Computed values

crystal; symmetry; system; measured; method; remark; volume [Å³/atom]
Ni2Ge; P-62m, hexagonal; (0001) in-plane biaxial strain of -1%; -; PBEsol; -; 11.6
MgAg2TeSe4; Imma, orthorhombic; (010) in-plane biaxial strain of +1%; -; PBEsol; -; 21.8
C6H3F5O3Se; P-1; -; -; MACE-MPA-0+D3(BJ) (machine-learned potential); -; 12.0
GeSiC; Ima2, orthorhombic; under 6 GPa pressure; -; r2SCAN; -; 13.0
laitakarite (Bi4Se3); -; (10-10) in-plane biaxial strain of +1%; unstrained Bi4Se3 (R-3m): volume = 30.08 Å³/atom (diffraction); r2SCAN+D3(BJ); -; 31.0
LiCo2IO6; R3, rhombohedral; (10-10) in-plane biaxial strain of +0.75%; -; HSE06; -; 9.8
ordered BaMg0.75Zn0.25; P4/mmm, tetragonal; (001) in-plane biaxial strain of +1.2%; -; HSE06; -; 40.9
LaRh6Ge4; P-6m2, hexagonal; -; -; r2SCAN; -; 15.8
CaZrTi2O7; C2, monoclinic; -; -; MACE-MPA-0+D3(BJ) (machine-learned potential); -; 14.3
ramsdellite TiO2; Pnma; -1% biaxial strain in the (100) plane; unstrained TiO2 (Pnma): volume = 11.43 Å³/atom (diffraction); r2SCAN; -; 11.2
Au3AgIn3Sb2; F222; -; -; PBEsol; -; 23.5
K3AlF6; Fm-3m, cubic; (001) in-plane biaxial strain of -1%; -; r2SCAN; -; 15.3
NiAg2CuAl4; P3m1, trigonal; -; -; PBEsol; -; 14.9
demicheleite-(Br) (BiSBr); -; -; volume = 26.00 Å³/atom (diffraction); r2SCAN+D3(BJ); -; 27.5
HfZrMn3Ge4; Fmm2; -; -; MACE-MPA-0 (machine-learned potential); -; 15.6
Nb2ZrS4Te2; P-3m1, trigonal; -; -; r2SCAN+rVV10; -; 23.0
Nb8Ni3Au; C2/m, monoclinic; -; -; HSE06; -; 15.8
V2Pd3; I4/mmm, tetragonal; uniaxial strain ∥ [110]: -1.5%; -; PBEsol; -; 13.8
Cd5Hg2STe6; Cm, monoclinic; (001) in-plane biaxial strain of -1.2%; -; PBEsol; -; 32.2
In4P2BiSb; Pmm2, orthorhombic; uniaxial strain ∥ [100]: -0.5%; -; PBEsol+D3(BJ); -; 29.9
Zn8S5Se2Te; P3m1, trigonal; -; -; PBEsol; -; 21.0
Ti5Cu3Al2; P3m1, trigonal; -; -; r2SCAN; -; 15.2
C4H5NO4S; P-1, triclinic; -; volume = 10.29 Å³/atom (150 K, diffraction); PET-OMat-S+D3(BJ) (machine-learned potential); -; 10.3
TaSn2Pt2Se10; P-3m1, trigonal; uniaxial strain ∥ [1-100]: -0.8%; -; rVV10; -; 24.2
InGaPSb; P3m1, trigonal; -; -; BEEF-vdW; -; 28.6
Li3LaAg4; R-3m; -; -; PBEsol; -; 18.9
Pt2PbGe2; P63/mmc, hexagonal; -; -; BEEF-vdW; -; 21.1
KFeO6Cl; P312, trigonal; under 5 GPa pressure; -; SCAN+rVV10; -; 11.7
ScInS3; P2/m, monoclinic; -; -; PBEsol; -; 26.7
In3Bi6SbAs2; C2/m; -; -; PBEsol; -; 28.8
B2 AlFe; -; -; volume = 12.32 Å³/atom (diffraction); r2SCAN; doubtful: it relaxed to a cell whose proportions differ from the given one's by over 8%; 12.5
InGaS3; Cmc21, orthorhombic; (010) in-plane biaxial strain of -1.2%; -; r2SCAN+D3(BJ); -; 21.9